Calculated properties

Crystal & Symmetry & System & experiment & Functional & Remark & Result \\
\hline
Al1 As1 Ga1 N1 & No. 25 & - & - & PBE+D3 & - & density of electronic states g(E) within roughly 0.4 eV on either side of the Fermi level 0.154 states/eV per atom \\
Ge1 Pd1 Pt1 Si1 & No. 31 & (2,2) superlattice & - & GGA-PBEsol & - & density of electronic states g(E) within roughly 0.4 eV on either side of the Fermi level 0.259 states/eV per atom \\
fcc iridium & - & - & Ir (Fm-3m): product of resistivity and mean free path = 3.8 10⁻¹⁶ Ω m² (film, 295 K, by Fuchs' model, Fuchs-Sondheimer fit of resistivity against thickness) & GGA-PBE & - & density of electronic states g(E) within roughly 0.4 eV on either side of the Fermi level 0.992 states/eV per atom; direction-averaged ω$_p$ 10.37 eV; product of resistivity and electron mean free path, averaged over directions 3.745 10⁻¹⁶ Ω m² \\
Al & Fm-3m & - & plasma energy = 12.3 eV (Drude fit to optical data), product of resistivity and mean free path = 7.6 10⁻¹⁶ Ω m² (single crystal, by Fuchs' model, residual resistivity against thickness) & LAK & - & density of electronic states g(E) within roughly 0.4 eV on either side of the Fermi level 0.341 states/eV per atom; direction-averaged ω$_p$ 12.33 eV; product of resistivity and electron mean free path, averaged over directions 5.467 10⁻¹⁶ Ω m² \\
Al1 In3 N2 Sb2 & No. 25 & - & - & revTPSS & - & density of electronic states g(E) within roughly 0.4 eV on either side of the Fermi level 0.321 states/eV per atom \\
Pt6SbAs & I4mm & 1 + 1 superlattice & - & vdW-DF-C09 & - & density of electronic states g(E) within roughly 0.4 eV on either side of the Fermi level 0.470 states/eV per atom \\
CuPd & P4/mmm & 3 + 3 superlattice & - & GGA-PBE & doubtful & density of electronic states g(E) within roughly 0.4 eV on either side of the Fermi level 0.732 states/eV per atom \\
Cd4 Pd1 Pt1 Zn2 & No. 25 & (2,2) superlattice & - & GGA-PBE & - & density of electronic states g(E) within roughly 0.4 eV on either side of the Fermi level 0.326 states/eV per atom \\
ordered Zr$_{0.5}$Ti$_{0.5}$Se$_2$ & No. 164 & (1,1) superlattice & - & DFT-LDA & - & density of electronic states g(E) within roughly 0.4 eV on either side of the Fermi level 0.290 states/eV per atom \\
N2 Ta1 W1 & No. 156 & - & - & DFT-LDA & - & density of electronic states g(E) within roughly 0.4 eV on either side of the Fermi level 0.626 states/eV per atom \\
ordered TaAs$_{0.5}$P$_{0.5}$ & No. 44 & - & - & RPBE & - & density of electronic states g(E) within roughly 0.4 eV on either side of the Fermi level 0.216 states/eV per atom \\
FePtNi2 & P2/m & - & - & GGA-PBE & - & density of electronic states g(E) within roughly 0.4 eV on either side of the Fermi level 1.095 states/eV per atom; spin polarization P close to the Fermi level -59.36 %; maximum local spin moment 2.877 μ_B \\
NbMoSe4 & P-6m2 & - & - & PBE+D2 & - & density of electronic states g(E) within roughly 0.4 eV on either side of the Fermi level 0.390 states/eV per atom \\
Ce1 Cu4 Ge2 Si2 Y1 & No. 99 & (1,1) superlattice & - & DFT-LDA & - & density of electronic states g(E) within roughly 0.4 eV on either side of the Fermi level 0.770 states/eV per atom; spin polarization P close to the Fermi level 29.33 %; maximum local spin moment 0.368 μ_B \\
cubic barium metaplumbate & - & - & - & GGA-PBEsol & doubtful & density of electronic states g(E) within roughly 0.4 eV on either side of the Fermi level 0.139 states/eV per atom \\
Mn2Co2SbAs & P-4m2 & 1 + 1 superlattice & - & r²SCAN & doubtful & density of electronic states g(E) within roughly 0.4 eV on either side of the Fermi level 0.513 states/eV per atom; spin polarization P close to the Fermi level 67.35 %; maximum local spin moment 3.804 μ_B \\
Mo2 Nb1 S8 Ta1 & No. 6 & (1,1) superlattice & - & DFT-LDA & - & density of electronic states g(E) within roughly 0.4 eV on either side of the Fermi level 0.523 states/eV per atom \\
Nb1 Se2 Ta1 Te2 & No. 156 & - & - & rVV10 & doubtful: the average over energy may be far from the value at the Fermi level itself, and can even change the other way & density of electronic states g(E) within roughly 0.4 eV on either side of the Fermi level 0.733 states/eV per atom \\
VSe$_2$ (vanadium diselenide) & No. 164 & - & - & DFT-LDA & not the ground state & density of electronic states g(E) within roughly 0.4 eV on either side of the Fermi level 0.677 states/eV per atom; maximum local spin moment 0.000 μ_B; spin polarization P close to the Fermi level 0.61 % \\
C2 Ta1 Ti1 V1 W1 & No. 6 & (2,2) superlattice & - & r²SCAN & - & density of electronic states g(E) within roughly 0.4 eV on either side of the Fermi level 0.396 states/eV per atom \\
Al1 B1 Sb2 & No. 156 & - & - & WC & - & density of electronic states g(E) within roughly 0.4 eV on either side of the Fermi level 0.132 states/eV per atom \\
Al1 As1 B1 Sb1 & No. 6 & (3,3) superlattice & - & GGA-PBEsol & - & density of electronic states g(E) within roughly 0.4 eV on either side of the Fermi level 0.106 states/eV per atom \\
Ge2 Si1 Ti1 & No. 115 & - & - & GGA-PBE & - & density of electronic states g(E) within roughly 0.4 eV on either side of the Fermi level 0.618 states/eV per atom; single-crystal elastic constant C11 80.41 GPa; single-crystal elastic constant C12 40.78 GPa; single-crystal elastic constant C13 57.41 GPa; single-crystal elastic constant C33 110.3 GPa; single-crystal elastic constant C44 -70.04 GPa \\
Pd1 Pt1 Sr1 & No. 115 & (2,2) superlattice & - & LAK & - & density of electronic states g(E) within roughly 0.4 eV on either side of the Fermi level 0.459 states/eV per atom \\
Ag1 Au1 Cd1 Mg2 Zn1 & No. 187 & (1,1) superlattice & - & PW91 & - & density of electronic states g(E) within roughly 0.4 eV on either side of the Fermi level 0.274 states/eV per atom \\
C1 F1 La1 Y1 & No. 156 & (3,3) superlattice & - & GGA-PBEsol & - & density of electronic states g(E) within roughly 0.4 eV on either side of the Fermi level 0.348 states/eV per atom \\
In2 Li1 Na1 O2 & No. 123 & (1,1) superlattice & - & TPSS & doubtful: the k-mesh, or the interpolation on it, may be too coarse & density of electronic states g(E) within roughly 0.4 eV on either side of the Fermi level 0.205 states/eV per atom \\
Hf1 Mo1 Si4 Ti1 W1 & No. 25 & (1,1) superlattice & - & GGA-PBEsol & - & density of electronic states g(E) within roughly 0.4 eV on either side of the Fermi level 0.458 states/eV per atom \\
inverse perovskite Ti$_3$InC & - & - & - & r²SCAN & - & density of electronic states g(E) within roughly 0.4 eV on either side of the Fermi level 0.659 states/eV per atom \\
S2 Sn1 Ta1 & No. 194 & - & - & GGA-PBE & - & density of electronic states g(E) within roughly 0.4 eV on either side of the Fermi level 0.287 states/eV per atom \\
As1 Cd1 Mg2 P1 & No. 115 & (2,2) superlattice & - & PBE+D3 & - & density of electronic states g(E) within roughly 0.4 eV on either side of the Fermi level 0.138 states/eV per atom \\
As2 Ba1 & No. 191 & - & - & RPBE & - & density of electronic states g(E) within roughly 0.4 eV on either side of the Fermi level 0.457 states/eV per atom \\